Calculated properties

Task: estimate the HSE12 result for a free-standing 2D crystal of zirconium diselenide (P6₃mc) (3-layer).
Answer: calculated minimum direct energy gap 2.095 eV
When bulk ZrSe2 (P-3m1) is measured, the smallest direct gap is 1.61 eV.

Q: What does HSE06 give for Ti₆CN₂ (P4₂/mnm) (remark: doubtful: it includes the strain energy of another functional's geometry)?
A: The heat of formation is -1.22 eV atom⁻¹.

Task: estimate the r2SCAN+SOC result for In substituting for Mg (12-fold site) in Mg9LaGa3 (P-1) (1 in 18).
Answer: near-Fermi-level density of states (DOS, window half-width ≈ 0.4 eV) 0.381 states/eV per atom

Task: estimate the vdW-DF-cx result for a neutral In monovacancy (V_In) in InAg₂Au₃ (P6̄m2) (supercell size: 24 atoms, reference: pure elements) (remark: doubtful: it includes the strain energy of another functional's geometry).
Answer: formation energy 0.28 eV

Task: estimate the MACE-MPA-0 (machine-learned potential) result for a neutral Te monovacancy (V_Te) in Pb₇SSe₄Te₂ (C2/m) (supercell size: 42 atoms, reference: pure elements).
Answer: formation energy 1.47 eV

Task: estimate the DD-r2SCANH result for Mn2FeC6N6 (P-31m).
Answer: calculated maximum bandgap in the neighbourhood of the Fermi energy 5.271 eV, calculated gap between the highest occupied and lowest unoccupied levels 5.271 eV and maximum local spin moment 4.537 μ_B

Task: estimate the PBEsol result for the (100) face of NpOSe (P4/nmm) (5.7 Å slab) (remark: doubtful).
Answer: work function φ 4.43 eV

Task: estimate the PET-MAD-S 1.6 (machine-learned potential) result for AlRu₃NbTi (Amm2) (remark: without LO-TO splitting).
Answer: highest optical phonon frequency at Γ 309 cm⁻¹

Q: What does r2SCAN give for the (101̄0) face of GaPd₂Ba (P6₃/mmc) (7.6 Å slab)?
A: The work function φ is 3.04 eV.

Task: estimate the rVV10 result for PdCo₆ (P3̄m1).
Answer: near-Fermi-level density of states (DOS, window half-width ≈ 0.4 eV) 1.020 states/eV per atom, spin polarisation of the electronic states near the Fermi level -59.39 % and maximum local spin moment 1.779 μ_B

Task: estimate the PET-OMat-S (machine-learned potential) result for ZnIr₃Sc₂ (P3̄m1).
Answer: heat of formation -0.75 eV atom⁻¹

Task: estimate the HSE06 result for a sheet of ZrSnS4 (Pmn21) (1 layer).
Answer: calculated electronic band gap 1.18 eV